Simulation summary

M06 predicts that AgCdAsO4 [I-4] (on the lattice of AgZnAsO4) has a calculated band gap of 3.03 eV.
r2SCAN meta-GGA gives orthorhombic TaNbMo2P4 [Amm2] a volume of 15.1 Å³ per atom.
GAM gives Ca4N2ClI [R-3m] an elastic Debye temperature of 363.5 K.
r2SCANh gives rhombohedral CsLuSTe [R3m] (in the CsLaSTe lattice) a calculated band gap of 2.63 eV.
DFT (PBEsol) predicts that MoCr7 [I4/mmm] (+2% biaxial strain in the (001) plane, other dimensions held) has a lowest optical phonon at the zone centre (negative if imaginary) of 159.8 cm⁻¹.
DFT (PBEsol) gives orthorhombic Y2InAl [Amm2] a resistivity at 300 K of 48.3 μΩ cm.
SevenNet-0 (machine-learned potential) gives tetragonal NiAu2Zn3 [P4/mmm] (remark: without LO-TO splitting) a highest zone-center phonon frequency of 158 cm⁻¹.
DFT (PBEsol) predicts that orthorhombic potassium nitrite (KNO2) [Amm2] has a hole mass (harmonic mean over directions) of 2.879 m_e.
HSE06 hybrid DFT gives cubic TiRhCuGa [F-43m] ((111)-plane biaxial strain: +2.4%, cell clamped out of plane) (remark: without LO-TO splitting) a highest zone-center phonon frequency of 226 cm⁻¹.
r2SCAN meta-GGA gives monoclinic barium monoaluminate (BaAl2O4) [C2] a formation energy of -3.32 eV per atom. In the lab, BaAl2O4 (P63) shows a formation enthalpy of -3.456 eV/atom (298 K).
vdW-DF2 gives orthorhombic Cu2Si [Immm] (remark: doubtful: it relaxed to a cell whose proportions differ from the given one's by over 8%) a density of states within about 0.2 eV of the Fermi level of 0.323 states/eV per atom, a mean Fermi velocity of 9.134 10⁵ m/s, a shear modulus (Hill average) of 15.23 GPa, a Young's modulus (Hill average) of 42.90 GPa, a Poisson's ratio (Hill average) of 0.408 and a longitudinal speed of sound in a polycrystal of 3.998 km/s.
DFT-LDA gives rhombohedral hafnium disulphide (HfS2) [R-3m] (+0.5% strain applied along the [0001] axis) a calculated band gap of 0.59 eV. Measurements on unstrained HfS2 (P-3m1) find a band gap of 1.7 eV.
HSE06 hybrid DFT predicts that monoclinic LuScGe2O7 [C2] has a formation energy of -2.69 eV per atom.
PET-OMAD-S (machine-learned potential) gives TaIr2In [I4/mmm] a bulk modulus of 250 GPa.
PBEsol+DMFT gives tetragonal Ni2PtCo [P4/mmm] a largest lasting moment of a d shell in the paramagnet of 1.479 μB, a largest instantaneous moment of a d shell of 1.849 μB and a mass enhancement of the quasiparticles of 2.952.
EAM (force field) predicts that orthorhombic TiPdAg2 [Pmmn] (remark: without LO-TO splitting) has a highest zone-center phonon frequency of 226 cm⁻¹.
HISS predicts that ScPd5Si [P4/mmm] has a calculated band gap of 0.00 eV.
HISS predicts that tetragonal Hf2AgIn [P4/mmm] has an elastic Debye temperature of 239.3 K.
HSE06 hybrid DFT predicts that NaIrS2 [P-3m1] (remark: without LO-TO splitting) has a highest zone-center phonon frequency of 350 cm⁻¹.
r2SCAN+D3(BJ)-ATM predicts that Sb2Se2BrCl [Cm] has a volume of 29.4 Å³ per atom.
DFT (PBEsol) gives hexagonal SrIr3B2 [P6/mmm] (in the BaIr3B2 lattice) a lowest optical phonon at the zone centre (negative if imaginary) of 86.27 cm⁻¹.
PET-MAD-S 1.6 (machine-learned potential) predicts that hexagonal BaMgOPo [P63mc] (+2% (0001) biaxial strain) (remark: without LO-TO splitting) has a highest zone-center phonon frequency of 616 cm⁻¹.
HSE06 hybrid DFT predicts that Ca3Sn2PbTe6 [C2/m] (+0.5% biaxial strain in the (001) plane) has a lattice constant a of 14.39 Å, a lattice constant b of 6.431 Å, a lattice constant c of 9.029 Å, a density of 5.573 g/cm³, a mean distance to the nearest neighbour of 3.183 Å and a shortest distance from Te to its first shell of neighbours of 3.158 Å.
HSE06 hybrid DFT gives tetragonal dizirconium silicide (Zr2Si) [I4/mcm] (+1.6% (001) biaxial strain) a density of states within about 0.2 eV of the Fermi level of 0.381 states/eV per atom, an energy relative to the unstrained cell of 7.809 meV/atom and a mean in-plane stress, positive in tension of 4.026 GPa.
HSE12s predicts that hexagonal Rh2Sb [P63/mmc] has a density of states within about 0.2 eV of the Fermi level of 0.440 states/eV per atom.
HSE06 hybrid DFT predicts that monoclinic Sn2Ge3Si3 [Cm] has a volume of 24.5 Å³ per atom.
DFT (PBEsol) gives tetragonal Ag2CdSnTe4 [I-42m] a volume of 32.8 Å³ per atom.
DFT-LDA predicts that chalcopyrite lithium indium sulfide [I-42d] has a hole mass (harmonic mean over directions) of 0.597 m_e.
r2SCAN meta-GGA predicts that tetragonal K5AuO2Te [P4/mmm] has a lowest optical phonon at the zone centre (negative if imaginary) of 61.31 cm⁻¹, a mean lattice thermal conductivity at 300 K of 1.686 W/(m K), a lattice thermal conductivity across the c axis at 300 K of 1.626 W/(m K), a lattice thermal conductivity along the c axis at 300 K of 1.806 W/(m K) and a mean lattice thermal conductivity at 300 K with a single isotope of each element of 1.695 W/(m K).
HSE06 hybrid DFT gives orthorhombic MgVO3 [Cmcm] (-3% strain applied along the [001] axis) a volume of 13.6 Å³ per atom. In the lab, unstrained MgVO3 (Cmmm) shows a volume of 13.88 Å³/atom (diffraction).
TM gives tetragonal Nb2W2CN [I-4m2] a calculated band gap of 0.00 eV.
SevenNet-0 (machine-learned potential) gives rhombohedral Hg3S2Se [R3m] a formation energy of -0.15 eV per atom.